Simulation summary

Within DFT (PBEsol), the (10-10) trigonal AuCuSn2 surface in P-3m1, trigonal (slab thickness = 3.7 Å) is found to have an average DOS within approximately ±0.2 eV of the Fermi level of 0.530 states/eV per atom.
TiMo3N2 in Imm2 was studied in DFT (PBE), where its average DOS within approximately ±0.2 eV of the Fermi level equals 0.399 states/eV per atom.
the (001) rocksalt tin arsenide surface (slab thickness = 8.6 Å) was studied in RPBE+D3 (remark: doubtful), where its average DOS within approximately ±0.2 eV of the Fermi level equals 0.595 states/eV per atom.
A (110)-oriented film of GaBi (gallium bismuthide) (approximately 9 Å thick, with P on the outermost Bi sites) was studied in DFT (PBE) (remark: doubtful), where its average DOS within approximately ±0.2 eV of the Fermi level equals 0.098 states/eV per atom.
rhombohedral ordered HgS0.5Te0.5 in R3m, rhombohedral was studied in DFT-LDA, where its average DOS within approximately ±0.2 eV of the Fermi level equals 0.087 states/eV per atom.
tetragonal TiMoN in I41md, tetragonal was studied in DFT (PBEsol), where its average DOS within approximately ±0.2 eV of the Fermi level equals 0.813 states/eV per atom.
Within DFT-LDA, hcp Ni in P63/mmc is found to have an average DOS within approximately ±0.2 eV of the Fermi level of 1.960 states/eV per atom, a mean Fermi speed of 2.182 10⁵ m/s, a spin polarisation near the Fermi level of -82.16 % and a highest spin moment of any atom of 0.637 μB. Measurements on Ni (Fm-3m) find an ordered moment of 0.6 μB (for Ni, reduced to saturation at 0 K).
Within DFT (PBE), the (100) ThCr2Si2-type BaPd2As2 surface in I4/mmm, tetragonal (slab thickness = 4.5 Å) (remark: doubtful) is found to have an average DOS within approximately ±0.2 eV of the Fermi level of 0.524 states/eV per atom.
Within DFT (PBE), the (100) surface of D023 HfAl3 in I4/mmm (3.9 Å film) is found to have an average DOS within approximately ±0.2 eV of the Fermi level of 0.536 states/eV per atom.
MnCuZn2 in P4/mmm was studied in DFT-LDA, where its average DOS within approximately ±0.2 eV of the Fermi level equals 0.507 states/eV per atom, its mean Fermi speed equals 5.113 10⁵ m/s, its spin polarisation near the Fermi level equals -34.56 % and its highest spin moment of any atom equals 2.798 μB.
A free-standing 2D crystal of monoclinic AlVSe2Te2 in Pm, monoclinic (1 layer thick) was studied in DFT-LDA, where its average DOS within approximately ±0.2 eV of the Fermi level equals 0.505 states/eV per atom and its highest spin moment of any atom equals 0.627 μB.
A free-standing 2D crystal of 1T-cobalt ditelluride (1 layer thick) was studied in vdW-DF-C09, where its average DOS within approximately ±0.2 eV of the Fermi level equals 0.713 states/eV per atom.